First-principles data

compound	space group	system	functional	result	observed
W2Co3Ag	R-3m, No. 166	lattice fixed to that of Ti2Co3Ag	PBE	average DOS within approximately ±0.2 eV of the Fermi level 1.373 states/eV per atom; spin polarization P close to the Fermi level -29.59 %; largest local spin magnetic moment μ_spin 1.607 μ_B	-
FeCoB2	Amm2, No. 38	-	PBEsol	formation energy -0.43 eV/atom	-
In2GaAlN4	P3m1, No. 156	-	HSE06@PBE	calculated band gap E_g 1.51 eV	-
NbZr2O6	P-3m1, No. 164	-	LDA	average DOS within approximately ±0.2 eV of the Fermi level 0.668 states/eV per atom	-
Zr3SnS8	-	2D slab	PBEsol	workfunction 6.49 eV	-
Se	P3121	+1.5% biaxial strain in the (0001) plane	PBE+D3(BJ)	V/N 24.8 Å³ per atom	unstrained Se (P3121): volume 27.26 Å³/atom (diffraction)
Zn3GeSSe2Te	-	2D slab	PBE+rVV10L	ionization potential (IP) 4.99 eV	-
TiSi3O8	C2/m, No. 12	+2.25% equibiaxial strain in (010)	LAK	electron effective mass m* 2.70 m_0	-